Calculated properties

With DFT-r2SCAN, we obtain for MoMg2SrN4 in Pmn21 a bulk over shear modulus of 2.38, a longitudinal sound speed of 6.32 km/s, a transverse sound speed of 3.28 km/s, a mean sound speed of 3.67 km/s, a Debye temperature of 447 K and a minimum lattice thermal conductivity of 1.2 W/(m K). With r²SCAN+rVV10, we obtain for Cs3PSe4 in Pnma a bulk over shear modulus of 2.78, a longitudinal sound speed of 2.42 km/s, a transverse sound speed of 1.19 km/s, a mean sound speed of 1.34 km/s, a Debye temperature of 120 K and a minimum lattice thermal conductivity of 0.24 W/(m K). With DFT-r2SCAN, we obtain for GaMg3Ba2Ge4 in P-4m2 (remark: metallic, and in good metals electrons carry most of the heat) a bulk over shear modulus of 1.82, a longitudinal sound speed of 4.18 km/s, a transverse sound speed of 2.35 km/s, a mean sound speed of 2.62 km/s, a Debye temperature of 269 K and a minimum lattice thermal conductivity of 0.59 W/(m K). Calculations on Y3InP in Pnma with r²SCAN+rVV10 (remark: metallic, and in good metals electrons carry most of the heat) yield a bulk over shear modulus of 1.65, a longitudinal sound speed of 4.77 km/s, a transverse sound speed of 2.76 km/s, a mean sound speed of 3.06 km/s, a Debye temperature of 305 K and a minimum lattice thermal conductivity of 0.64 W/(m K). Calculations on BiGeSbO6 in P312 with DFT-r2SCAN yield a bulk over shear modulus of 2.13, a longitudinal sound speed of 5.98 km/s, a transverse sound speed of 3.21 km/s, a mean sound speed of 3.59 km/s, a Debye temperature of 457 K and a minimum lattice thermal conductivity of 1.3 W/(m K). With r²SCAN+rVV10, we obtain for SnCa2S4 in Pnma a bulk over shear modulus of 2.39, a longitudinal sound speed of 4.85 km/s, a transverse sound speed of 2.51 km/s, a mean sound speed of 2.81 km/s, a Debye temperature of 281 K and a minimum lattice thermal conductivity of 0.62 W/(m K). With DFT-r2SCAN, we obtain for AlPt3Fe2 in Cmmm (remark: metallic, and in good metals electrons carry most of the heat) a bulk over shear modulus of 2.30, a longitudinal sound speed of 4.85 km/s, a transverse sound speed of 2.54 km/s, a mean sound speed of 2.84 km/s, a Debye temperature of 351 K and a minimum lattice thermal conductivity of 0.95 W/(m K). Calculations on Zn3Ba2Sb2O2 in I4/mmm with DFT-r2SCAN yield a bulk over shear modulus of 2.04, a longitudinal sound speed of 3.92 km/s, a transverse sound speed of 2.13 km/s, a mean sound speed of 2.38 km/s, a Debye temperature of 255 K and a minimum lattice thermal conductivity of 0.59 W/(m K). With DFT-r2SCAN, we obtain for GaNi2Sc2 in C2/c (remark: metallic, and in good metals electrons carry most of the heat) a bulk over shear modulus of 2.78, a longitudinal sound speed of 5.44 km/s, a transverse sound speed of 2.68 km/s, a mean sound speed of 3.01 km/s, a Debye temperature of 358 K and a minimum lattice thermal conductivity of 0.96 W/(m K). With DFT-r2SCAN, we obtain for HfSnO4 in I41md a bulk over shear modulus of 2.14, a longitudinal sound speed of 6.59 km/s, a transverse sound speed of 3.53 km/s, a mean sound speed of 3.94 km/s, a Debye temperature of 508 K and a minimum lattice thermal conductivity of 1.4 W/(m K). Calculations on TiNi5Al2 in I4/mmm with DFT-r2SCAN (remark: metallic, and in good metals electrons carry most of the heat) yield a bulk over shear modulus of 2.25, a longitudinal sound speed of 6.57 km/s, a transverse sound speed of 3.47 km/s, a mean sound speed of 3.88 km/s, a Debye temperature of 510 K and a minimum lattice thermal conductivity of 1.5 W/(m K). Calculations on WPt2Au in P4/mmm with DFT-r2SCAN (remark: metallic, and in good metals electrons carry most of the heat) yield a bulk over shear modulus of 3.06, a longitudinal sound speed of 4.07 km/s, a transverse sound speed of 1.94 km/s, a mean sound speed of 2.18 km/s, a Debye temperature of 259 K and a minimum lattice thermal conductivity of 0.70 W/(m K). With DFT-r2SCAN, we obtain for NbTaBa2O6 in Fm-3m (remark: metallic, and in good metals electrons carry most of the heat) a bulk over shear modulus of 1.97, a longitudinal sound speed of 6.09 km/s, a transverse sound speed of 3.35 km/s, a mean sound speed of 3.74 km/s, a Debye temperature of 464 K and a minimum lattice thermal conductivity of 1.2 W/(m K). With DFT-r2SCAN, we obtain for ZnBi3Ba4O12 in Im-3m (remark: metallic, and in good metals electrons carry most of the heat) a bulk over shear modulus of 1.75, a longitudinal sound speed of 5.26 km/s, a transverse sound speed of 3.00 km/s, a mean sound speed of 3.33 km/s, a Debye temperature of 399 K and a minimum lattice thermal conductivity of 1.0 W/(m K). With DFT-r2SCAN, we obtain for Cu3PdSc4 in P4/mmm (remark: metallic, and in good metals electrons carry most of the heat) a bulk over shear modulus of 2.39, a longitudinal sound speed of 5.24 km/s, a transverse sound speed of 2.72 km/s, a mean sound speed of 3.04 km/s, a Debye temperature of 351 K and a minimum lattice thermal conductivity of 0.89 W/(m K). Calculations on CH8BeF4LiNO in P21/c with r²SCAN+rVV10 yield a bulk over shear modulus of 2.04, a longitudinal sound speed of 4.56 km/s, a transverse sound speed of 2.48 km/s, a mean sound speed of 2.77 km/s, a Debye temperature of 408 K and a minimum lattice thermal conductivity of 1.3 W/(m K). With DFT-r2SCAN, we obtain for WNi4Pt in F-43m (remark: metallic, and in good metals electrons carry most of the heat) a bulk over shear modulus of 2.09, a longitudinal sound speed of 5.60 km/s, a transverse sound speed of 3.03 km/s, a mean sound speed of 3.38 km/s, a Debye temperature of 442 K and a minimum lattice thermal conductivity of 1.3 W/(m K). Calculations on IrSc3Y3Ge2 in Amm2 with DFT-r2SCAN (remark: metallic, and in good metals electrons carry most of the heat) yield a bulk over shear modulus of 1.68, a longitudinal sound speed of 5.04 km/s, a transverse sound speed of 2.91 km/s, a mean sound speed of 3.23 km/s, a Debye temperature of 338 K and a minimum lattice thermal conductivity of 0.75 W/(m K). Calculations on Ni15Al4Si in P4/mmm with DFT-r2SCAN (remark: metallic, and in good metals electrons carry most of the heat) yield a bulk over shear modulus of 2.02, a longitudinal sound speed of 6.68 km/s, a transverse sound speed of 3.65 km/s, a mean sound speed of 4.07 km/s, a Debye temperature of 547 K and a minimum lattice thermal conductivity of 1.6 W/(m K). Calculations on AuNiLa2 in Pmc21 with DFT-r2SCAN (remark: metallic, and in good metals electrons carry most of the heat) yield a bulk over shear modulus of 4.82, a longitudinal sound speed of 3.13 km/s, a transverse sound speed of 1.26 km/s, a mean sound speed of 1.43 km/s, a Debye temperature of 145 K and a minimum lattice thermal conductivity of 0.36 W/(m K). With DFT-r2SCAN, we obtain for hexagonal molybdenum disilicide a bulk over shear modulus of 1.34, a longitudinal sound speed of 8.35 km/s, a transverse sound speed of 5.10 km/s, a mean sound speed of 5.64 km/s, a Debye temperature of 708 K and a minimum lattice thermal conductivity of 1.8 W/(m K). When MoSi2 (I4/mmm) is measured, the Debye temperature is 759 K (single crystal, from elastic constants, from pulse-echo elastic constants at room temperature). With r²SCAN+rVV10, we obtain for silicon phosphide in P-3m1 a bulk over shear modulus of 1.51, a longitudinal sound speed of 5.66 km/s, a transverse sound speed of 3.36 km/s, a mean sound speed of 3.72 km/s, a Debye temperature of 403 K and a minimum lattice thermal conductivity of 0.91 W/(m K). Calculations on Pd4ZrHf2Sb4 in I-42m with DFT-r2SCAN yield a bulk over shear modulus of 2.45, a longitudinal sound speed of 4.41 km/s, a transverse sound speed of 2.27 km/s, a mean sound speed of 2.54 km/s, a Debye temperature of 267 K and a minimum lattice thermal conductivity of 0.62 W/(m K). Calculations on ScVAu4 in P4/mmm with DFT-r2SCAN (remark: metallic, and in good metals electrons carry most of the heat) yield a bulk over shear modulus of 2.63, a longitudinal sound speed of 3.86 km/s, a transverse sound speed of 1.94 km/s, a mean sound speed of 2.17 km/s, a Debye temperature of 249 K and a minimum lattice thermal conductivity of 0.64 W/(m K). With DFT-r2SCAN, we obtain for PtBiSrO6 in P312 (remark: metallic, and in good metals electrons carry most of the heat) a bulk over shear modulus of 2.55, a longitudinal sound speed of 4.44 km/s, a transverse sound speed of 2.25 km/s, a mean sound speed of 2.52 km/s, a Debye temperature of 304 K and a minimum lattice thermal conductivity of 0.81 W/(m K). With r²SCAN+rVV10, we obtain for K2Ba3Cu2Sb2S10 in C2/m a bulk over shear modulus of 2.20, a longitudinal sound speed of 3.69 km/s, a transverse sound speed of 1.96 km/s, a mean sound speed of 2.19 km/s, a Debye temperature of 223 K and a minimum lattice thermal conductivity of 0.49 W/(m K). With DFT-r2SCAN, we obtain for CaLaCu3 in Cmcm (remark: metallic, and in good metals electrons carry most of the heat) a bulk over shear modulus of 3.20, a longitudinal sound speed of 3.62 km/s, a transverse sound speed of 1.70 km/s, a mean sound speed of 1.91 km/s, a Debye temperature of 204 K and a minimum lattice thermal conductivity of 0.50 W/(m K). Calculations on Y3Co3Al in Cmcm with DFT-r2SCAN (remark: metallic, and in good metals electrons carry most of the heat) yield a bulk over shear modulus of 2.67, a longitudinal sound speed of 4.60 km/s, a transverse sound speed of 2.30 km/s, a mean sound speed of 2.58 km/s, a Debye temperature of 285 K and a minimum lattice thermal conductivity of 0.71 W/(m K). With DFT-r2SCAN, we obtain for CrBeSm3S7 in P63 a bulk over shear modulus of 1.59, a longitudinal sound speed of 4.85 km/s, a transverse sound speed of 2.84 km/s, a mean sound speed of 3.15 km/s, a Debye temperature of 341 K and a minimum lattice thermal conductivity of 0.78 W/(m K). Calculations on CoMg8 in I4/mmm with DFT-r2SCAN (remark: metallic, and in good metals electrons carry most of the heat) yield a bulk over shear modulus of 1.85, a longitudinal sound speed of 5.62 km/s, a transverse sound speed of 3.15 km/s, a mean sound speed of 3.50 km/s, a Debye temperature of 381 K and a minimum lattice thermal conductivity of 0.88 W/(m K). With DFT-r2SCAN, we obtain for TiCu2Ag2S4 in I-42m a bulk over shear modulus of 2.87, a longitudinal sound speed of 4.42 km/s, a transverse sound speed of 2.15 km/s, a mean sound speed of 2.42 km/s, a Debye temperature of 266 K and a minimum lattice thermal conductivity of 0.66 W/(m K). With DFT-r2SCAN, we obtain for Cr8FeCo2CuS16 in R3m a bulk over shear modulus of 2.01, a longitudinal sound speed of 6.25 km/s, a transverse sound speed of 3.42 km/s, a mean sound speed of 3.81 km/s, a Debye temperature of 438 K and a minimum lattice thermal conductivity of 1.1 W/(m K).